Simulation summary

Formula	Space group	System	Functional	Remark	Result	measured
rhombohedral CdGaSbSe	No. 160	-	vdW-DF2	without LO-TO splitting	maximum zone-center phonon frequency (no LO-TO splitting) 188 1/cm	-
triclinic C6H6N4O2	No. 2	(100) biaxial strain, ε = +2%	HSE06+D3(BJ)	doubtful	m_e* 2.20 m_0	-
trigonal InAl5As4Bi2	No. 156	-	PET-OMAD-S (machine-learned potential)	-	mean atomic volume 26.3 Å3/atom	-
orthorhombic Pd2Sn	No. 36	-	MACE-MPA-0 (machine-learned potential)	-	bulk modulus K 110 GPa	-
orthorhombic Hg3ZnS4	No. 38	-	PBEsol	-	density ρ 6.930 g/cm³; mean distance to the closest neighbouring atom 2.439 angstrom; unit-cell edge length a 4.051 angstrom; b 8.143 angstrom; c lattice constant 11.55 angstrom; mean bond length between the S site and its 4 nearest neighbours 2.495 angstrom	-
orthorhombic Ge5SiC4	No. 44	6 GPa	r2SCAN	-	longest Ge bond length in the first coordination shell 2.429 angstrom; ΔV/V_0 -4.226 %	-
tetragonal Zr2GeAs3	No. 115	-	HSE06	-	calculated E_g 0.00 eV	-
rhombohedral Cu6Si	No. 166	-	r2SCAN	-	mean atomic volume 11.6 Å3/atom	-
rhombohedral IrCu5	No. 155	-	optB88-vdW	-	calculated E_g 0.00 eV	-
tetragonal V3IrRh	No. 107	-	r2SCAN	-	density of states N(E) averaged over approximately E_F ± 0.4 eV 0.950 states/eV per atom; total-energy difference E − E(ordered Cmmm) 2.930 meV atom⁻¹	-
triclinic Pd10SeS7	No. 1	uniaxially strained by +2% along [010]	r2SCAN	-	density of states N(E) averaged over approximately E_F ± 0.4 eV 0.422 states/eV per atom; ΔE vs. the undeformed cell 1.899 meV atom⁻¹; stress along the uniaxial loading direction (positive for tension) 1.791 GPa	-
monoclinic LaLuCu2O5	No. 8	uniaxially strained by +2.4% along [010]	r2SCAN	-	longest Lu bond length in the first coordination shell 2.707 angstrom; mean transverse normal strain -0.688 %	-
tetragonal YTeSe2O	No. 129	lattice fixed to that of LaTeSe2O	r2SCAN	-	mean distance to the closest neighbouring atom 2.544 angstrom; mean bond length between the Y site and its 4 nearest neighbours 2.319 angstrom	-
monoclinic In3GaSe3S	No. 8	-	rev-vdW-DF2	-	formation enthalpy -0.52 eV/atom	-
B3 MgS	-	-	GW (G0W0@PBE)	-	calculated min. direct gap 5.088 eV	-
monoclinic AsFCl2	No. 8	-	r2SCAN+D3(BJ)	doubtful: it relaxed to a cell whose proportions differ from the given one's by over 8%; without LO-TO splitting	maximum zone-center phonon frequency (no LO-TO splitting) 582 1/cm	-
triclinic P8Se11S	No. 1	-	r2SCANh	-	calculated min. direct gap 2.699 eV	-
hexagonal V2MoSe4Te2	No. 187	-	HSEsol	-	calculated E_g 0.00 eV	-
GeBiS	C2/m	-	rev-vdW-DF2	-	calculated E_g 0.00 eV	-
orthorhombic CBrN	No. 59	(010) biaxial strain, ε = -0.8%	DD-r2SCANH	-	calculated min. direct gap 8.660 eV	-
Pt5Ni2	I4/mmm	-	HISS	doubtful: the run may have ended in a false, metastable or unconverged electronic or spin state	density of states N(E) averaged over approximately E_F ± 0.2 eV 0.463 states/eV per atom; spin polarization around the Fermi energy -47.19 %; maximum spin magnetic moment on a single atom 1.077 Bohr magnetons	-
orthorhombic Mg8SeTe7	No. 25	-	HSE06	-	calculated min. direct gap 3.004 eV	-
monoclinic Ca2CrSbO6	No. 12	spin-parallel state	r2SCAN	-	magnetization M 0.30 μB/atom	Ca2CrSbO6 (P21/c): saturation moment per atom 0.236 μB (powder, 5 K, magnetometry)
Sr2Mn3Sb2O2	I4/mmm	no spin	r2SCAN	-	density of states N(E) averaged over approximately E_F ± 0.4 eV 1.034 states/eV per atom; total energy relative to the ferromagnetically initialized calculation 1798 meV per Mn atom	-
YAsO4	P21/c	-	TASK	-	m_e* 0.54 m_0	-
anatase (TiO2)	-	-	PBEsol+U	-	mean atomic volume 11.6 Å3/atom	volume 11.35 Å³/atom (298 K, diffraction)
monoclinic Ga4B4As6BiSb	No. 6	-	LDA	doubtful: the gap is so narrow that the bands may be crossed or inverted	calculated E_g 0.11 eV	-
CaYB2O6	R-3	-	SevenNet-0 (machine-learned potential)	-	C44 31.72 GPa; Poisson's ratio ν_H in the Hill approximation 0.342; v_L (polycrystal) 6.176 km s⁻¹; polycrystalline shear wave velocity 3.023 km s⁻¹; Debye temperature derived from elastic moduli 433.9 K	-
stannite Cu2ZnSiS4	No. 121	(110) biaxial strain, ε = +0.8%	r2SCAN	-	unit-cell edge length a 5.228 angstrom; c lattice constant 10.57 angstrom; density ρ 4.011 g/cm³; mean distance to the closest neighbouring atom 2.213 angstrom; smallest first-neighbour distance of zinc 2.353 angstrom; longest Zn bond length in the first coordination shell 2.368 angstrom	unstrained Cu2ZnSiS4 (α, orthorhombic): density 3.94 g/cm³ (experimental density)
Na2NiCl5	I4mm	-	HISS	doubtful: it relaxed to a cell whose proportions differ from the given one's by over 8%	mean atomic volume 28.4 Å3/atom	-
monoclinic MgWO4	-	uniaxially strained by -1.5% along [010]	HSE06	-	calculated E_g 4.90 eV	unstrained MgWO4 (wolframite, P2/c): band gap 4.06 eV (direct, optical absorption)
tetragonal GdNiO2	No. 123	-	MACE-MPA-0 (machine-learned potential)	-	C44 49.33 GPa; Poisson's ratio ν_H in the Hill approximation 0.283; v_L (polycrystal) 5.657 km s⁻¹; polycrystalline shear wave velocity 3.112 km s⁻¹; Debye temperature derived from elastic moduli 447.7 K	-